Computed values

ordered ZnS0.25Te0.75 in Amm2
functional: HSE06 hybrid DFT
theoretical bandgap: 1.42 eV

Sr3Ga2As4 in C2/m
functional: HSE06 hybrid DFT
remark: doubtful
theoretical bandgap: 0.36 eV

MgZnHg4Se4Te2 in Cm
functional: sX-LDA
theoretical bandgap: 0.52 eV

CaMgAl2 in Fm-3m, on the lattice of CaMgIn2
functional: MS2
theoretical bandgap: 0.00 eV

Zr4B2TeSe in P-6m2, on the lattice of Zr4C2TeSe
functional: HSE06 hybrid DFT
theoretical bandgap: 0.00 eV

Ag4IrCu in I422
functional: HSE12s
theoretical bandgap: 0.00 eV

NaAgCdGeSe4 in I-4, +0.5% uniaxial strain along [100]
functional: DFT (PBEsol)
theoretical bandgap: 0.74 eV

LaScS3 in Cmcm, on the lattice of LaYS3
functional: HSE06 hybrid DFT
theoretical bandgap: 1.53 eV

KInS in P2_1/m, +3% biaxial strain in the (001) plane, other dimensions held
functional: HISS+SOC
theoretical bandgap: 1.61 eV

KTaF6 in Fm-3m
functional: r2SCAN meta-GGA
theoretical bandgap: 7.26 eV

Sr2H4SeS3 in Cm, -3% uniaxial strain along [001], other dimensions held
functional: PBE0
theoretical bandgap: 4.94 eV

WCu2Al in P4mm
functional: r2SCAN meta-GGA
theoretical bandgap: 0.00 eV

Ra2SrHf2O7 in I4/mmm
functional: HISS+SOC
theoretical bandgap: 5.66 eV

CsKNa2Te2 in P-3m1
functional: HSE06 hybrid DFT
theoretical bandgap: 2.83 eV

SrCaIr4Ge4 in Cmmm, +1% biaxial strain in the (001) plane
functional: SCAN
theoretical bandgap: 0.00 eV

GaGeIO6 in P312, on the lattice of GaPbIO6
functional: evGW0@r2SCAN
theoretical bandgap: 3.74 eV

VZn2Ga in C2/m
functional: AM05
theoretical bandgap: 0.00 eV

BaSbO3 in R-3, -0.75% biaxial strain in the (11-20) plane
functional: DFT (PBEsol)
theoretical bandgap: 0.66 eV
experiment: unstrained BaSbO3 (breathing-distorted cubic perovskite, Fm-3m): smallest direct gap = 2.54 eV (powder, 300 K, diffuse reflectance spectroscopy)

TeI3 in Cm
functional: rVV10
theoretical bandgap: 0.96 eV

Zr3SnO8 in I-42m
functional: HSE06 hybrid DFT
theoretical bandgap: 5.52 eV

RbCdAsBr3Cl3 in P1, on the lattice of RbCdSbBr3Cl3
functional: HSE06 hybrid DFT
theoretical bandgap: 4.09 eV

ScInS2 in R-3m, -1% biaxial strain in the (0001) plane
functional: HSE06 hybrid DFT
theoretical bandgap: 0.78 eV

SrClI in Pnma
functional: SCAN0
theoretical bandgap: 5.80 eV

RbAsS2 in Cc, +2% biaxial strain in the (010) plane
functional: HSE06 hybrid DFT
theoretical bandgap: 2.83 eV